Q: What does r2SCAN give for the (110) face of LiMg2Ni (#225) (non-spin-polarized)?
A: The E_surf is 1.04 J/m2.

Task: estimate the r2SCAN+rVV10 result for Cu2S3 (C2).
Answer: magnetic moment 0.00 μ_B/atom

Q: What does r2SCAN give for Hg3BeS4 (#121)?
A: The bulk modulus is 67 GPa.

Q: What does r2SCAN give for Bi3AsO6 (#2)?
A: The magnetic moment is 0.00 μ_B/atom.

Q: What does r2SCAN give for CdGeO3 ilmenite (#148)?
A: The magnetic moment is 0.00 μ_B/atom.

Task: estimate the r2SCAN result for RbHfZr2TaN5 (#156).
Answer: magnetic moment 0.00 μ_B/atom

Task: estimate the r2SCAN result for HfZn (R-3m).
Answer: atomic volume 17.6 Å^3/atom

Task: estimate the r2SCAN result for Ni2CuAl (#123).
Answer: bulk modulus 188 GPa

Task: estimate the r2SCAN+rVV10 result for SrSiF (#166).
Answer: ΔHf -2.32 eV/atom

Q: What does the study of adsorption in HSE06 (starting from r2SCAN+rVV10's structures) give for the (10-14) face of LiScTe2 (#166) (slab: large)?
A: The HSE06 adsorption energy of CO is -0.58 eV.

Q: What does r2SCAN give for LiTl2In3F12 (#166)?
A: The magnetic moment is 0.00 μ_B/atom.

Q: What does HSE06 give for Ba9Sb2Te6 (#162)?
A: The calculated energy band gap is 1.32 eV.

Task: estimate the r2SCAN+rVV10 result for the (0001) face of Zr4PbC3Bi (#156).
Answer: E_surf 0.22 J/m2

Q: What does HSE06 give for Be8BCl3F16 (P6/m)?
A: The calculated energy band gap is 6.35 eV.

Task: estimate the r2SCAN+rVV10 result for PbCu2HgTe4 (#121).
Answer: density ρ 7.10 g/cm^3, ΔE vs. competing phases 78 meV per atom, E_coh 2.88 eV/atom and Fermi-level density of states 0.22 per eV per atom

Task: estimate the r2SCAN+rVV10 result for Nb3I6F (Cmce).
Answer: atomic volume 33.1 Å^3/atom

Task: estimate the r2SCAN+rVV10 result for monoclinic Cu2GeS3 (#9).
Answer: density ρ 4.54 g/cm^3, ΔE vs. competing phases 8 meV per atom and E_coh 4.01 eV/atom
In the lab, it shows a density of 4.36 g/cm³.

Task: estimate the HSE06 result for Na2ZnSiO4 (#7).
Answer: calculated Eg (direct) 5.31 eV

Q: What does r2SCAN+rVV10 give for BiS2 (Cmc21)?
A: The magnetic moment is 0.00 μ_B/atom.

Q: What does r2SCAN give for KLa3B24 (#229)?
A: The atomic volume is 10.3 Å^3/atom.

Task: estimate the r2SCAN+rVV10 result for Cs2CaSiTe4 (I-42m).
Answer: shear elastic modulus 7 GPa and Young modulus 18 GPa

Q: What does r2SCAN+U give for a neutral Mo vacancy in YMoO3 (Pnma)?
A: The ΔM_tot per vacancy is 0.00 μ_B.

Task: estimate the r2SCAN result for NaY5W12O32 (#10).
Answer: calculated energy band gap 1.67 eV

Q: What does r2SCAN give for rock-salt ErSb (Fm-3m)?
A: The density ρ is 8.31 g/cm^3, the ΔE vs. competing phases is -311 meV per atom and the Fermi-level density of states is 0.11 per eV per atom.

Task: estimate the r2SCAN+rVV10 result for the (110) face of Zn2SeS (#115).
Answer: E_surf 0.80 J/m2

Q: What does r2SCAN+rVV10 give for Ca3CdZnAs2S2 (#11)?
A: The density ρ is 4.18 g/cm^3, the ΔE vs. competing phases is 27 meV per atom and the E_coh is 3.94 eV/atom.

Q: What does r2SCAN give for La12BiMg3Al5Se27 (#1)?
A: The density ρ is 5.49 g/cm^3, the ΔE vs. competing phases is 29 meV per atom and the E_coh is 4.80 eV/atom.

Task: estimate the r2SCAN result for Li2Gd4Bi8O19 (#5).
Answer: max. atomic moment 6.86 μ_B, saturation magnetisation μ_0M_s 0.00 T and energy by which FM order is favored over the best competing order -2 meV per magnetic atom

Q: What does r2SCAN+U give for Sr6MgFe2WO14 (#5)?
A: The density ρ is 5.74 g/cm^3 and the ΔE vs. competing phases is 8 meV per atom.

Task: estimate the PBEsol result for ScPt7 (#225).
Answer: ΔHf -0.52 eV/atom

Q: What does r2SCAN+rVV10 give for In2Se3 (#167)?
A: The atomic volume is 25.5 Å^3/atom.
Measurements on In2Se3 (R-3m) find a volume of 27.85 Å³/atom (diffraction).

Task: estimate the PBEsol result for Ac3Ni4Rh2B6C3 (#139).
Answer: density ρ 9.07 g/cm^3, ΔE vs. competing phases 39 meV per atom and Fermi-level density of states 0.27 per eV per atom